When CuPtNiAl₃ [Amm2, #38] is calculated with PBEsol, the ΔEf is -0.64 eV per atom.
When YAl₃N₄ [Cmmm, #65] (+1.5% biaxial strain parallel to (001)) is calculated with PBE0@PBE, the calculated smallest valence-to-conduction band gap at the same k-point is 3.716 eV.
When NaLaSn₂O₆ [Pmm2, #25] is calculated with LAK, the me* is 0.28 m_e.
When Sn3Sb2Te6 [C2/m] (+1.5% biaxial strain in the (010) plane) is calculated with PBEsol, the cell volume per atom is 32.5 Å³/atom.
We ran r²SCAN on BaMg₂PAs [P4mm, #99] and found that its ΔEf is -1.05 eV per atom.
We ran PBEsol on CdZn₂SSe₂ [P3m1, #156] and found that its ΔEf is -0.66 eV per atom.
When FeAl (iron monoaluminide) [Pm-3m, #221] (+2.4% equibiaxial strain in (001), other strain components zero) is calculated with PBEsol, the near-Fermi-level density of states (DOS, window half-width ≈ 0.2 eV) is 1.133 states/eV per atom, the mean Fermi speed is 2.963 10⁵ m/s, the spin polarization near the Fermi level is -76.71 %, the maximum spin magnetic moment on a single atom is 0.776 Bohr magnetons, the E_strained − E_unstrained is 16.57 meV per atom and the direction-averaged in-plane stress σip (positive for tension) is 8.907 GPa. In experiments on unstrained FeAl (Pm-3m), the ordered moment is 0 μB (for Fe).
We ran SevenNet-l3i5 (machine-learned potential) on ThOs₂B₂ [Fddd, #70] and found that its lowest zone-centre optic mode frequency (negative when imaginary) is 52.96 cm-1.
When a freestanding sheet of MoSe₂ (molybdenum(IV) selenide) (in-plane uniaxial ε = +0.5%, ⊥ shortest lattice translation) is calculated with Stillinger-Weber (force field), the E_strained − E_unstrained is 0.253 meV per atom and the uniaxial membrane stress (negative in compression) is 0.514 N/m.
When ZnSiN₂ (zinc silicon nitride) [R3m, #160] (-2.4% biaxial strain parallel to (0001)) is calculated with r²SCAN, the calculated smallest valence-to-conduction band gap at the same k-point is 1.266 eV.
We ran PBEsol on ordered In₀.₇₅Al₀.₂₅Sb [R3m, #160] and found that its calculated E_gap is 0.00 eV.
We ran SevenNet-0 (machine-learned potential) on ordered In₀.₅Al₀.₅P₀.₇₅As₀.₂₅ [R3m, #160] (-1.2% biaxial strain parallel to (0001)) and found that its E_strained − E_unstrained is 2.680 meV per atom and its direction-averaged in-plane stress σip (positive for tension) is -1.495 GPa.
When Cs₂PbSnI₆ [P4/m, #83] is calculated with PBE, the me* is 0.13 m_e.
We ran HSE06 on SnPb₂SeTe₂ [P-3m1, #164] and found that its calculated E_gap is 0.69 eV.
When NbWMoSi₆ [Fmm2, #42] (-1.2% biaxial strain parallel to (001)) is calculated with PBE, the calculated E_gap is 0.00 eV.
We ran GFN1-xTB (tight binding) on GeSi₂ [Cm, #8] (uniaxial strain ∥ [100]: +1%) and found that its E_strained − E_unstrained is 0.766 meV per atom and its uniaxial normal stress (compression negative) is 1.050 GPa.